scandium copper indium oxide ScCu₂InO₄ (#164), -3% isotropic strain within the (0001) plane
functional: MACE-MPA-0 (machine-learned potential)
mean atomic volume: 13.1 Å3/atom

lanthanum yttrium nitride LaYN₂ (#123)
functional: revTPSS
mean atomic volume: 16.7 Å3/atom

Co3PdSi8 (Cmmm)
functional: SevenNet-l3i5 (machine-learned potential)
mean atomic volume: 13.5 Å3/atom

tantalum niobium phosphide TaNb₂P₃ (#43), +1.5% isotropic strain within the (001) plane
functional: PET-OMAD-S (machine-learned potential)
mean atomic volume: 15.8 Å3/atom

Cd₂PCl (#160), +1.6% isotropic strain within the (0001) plane
functional: DFT (PBEsol)
mean atomic volume: 27.8 Å3/atom

4H-SiC (P63mc), +1.5% biaxial strain in the (0001) plane
functional: DFT-LDA
mean atomic volume: 10.5 Å3/atom
experiment: unstrained SiC (R3m): volume = 10.36 Å³/atom (diffraction)

SiO₂ (#180), -3.6% uniaxial deformation along [11̄00]
functional: non-SCC DFTB (tight binding)
mean atomic volume: 12.8 Å3/atom
experiment: unstrained SiO2 (P6222): volume = 13.23 Å³/atom (diffraction)

iron nickel sulfide FeNiS₄ (#10), +0.5% uniaxial deformation along [100]
functional: MACE-MPA-0 (machine-learned potential)
mean atomic volume: 14.0 Å3/atom

AlWMo₂ intermetallic (#10), -0.8% isotropic strain within the (100) plane
functional: r2SCAN meta-GGA
mean atomic volume: 15.4 Å3/atom

HCdOF (P63mc)
functional: DFT-LDA
remark: doubtful: it relaxed to a cell whose proportions differ from the given one's by over 8%
mean atomic volume: 11.1 Å3/atom

tin lead telluride SnPbTe₂ (#166)
functional: MACE-MPA-0 (machine-learned potential)
mean atomic volume: 34.1 Å3/atom

potassium tin chloride K₂SnCl₆ (#225), under an applied pressure of 1 GPa
functional: PBE+D3(BJ)-ATM
mean atomic volume: 26.4 Å3/atom
experiment: K2SnCl6 (Fm-3m) at ambient pressure: volume = 27.64 Å³/atom (diffraction)

vanadium iron sulfide V₄FeS₈ (#216)
functional: r2SCAN meta-GGA
mean atomic volume: 17.8 Å3/atom

Si5Ge3 (P-43m), -3% biaxial strain in the (110) plane
functional: GFN1-xTB (tight binding)
mean atomic volume: 22.0 Å3/atom

chalcopyrite AgGaS2 (I-42d), started as I-42d
functional: SevenNet-0+D3(BJ) (machine-learned potential)
mean atomic volume: 21.2 Å3/atom
experiment: volume = 21.15 Å³/atom (diffraction)

lead tantalum tin oxide Pb₂TaSnO₆ (#123)
functional: DFT (PBE)
mean atomic volume: 14.5 Å3/atom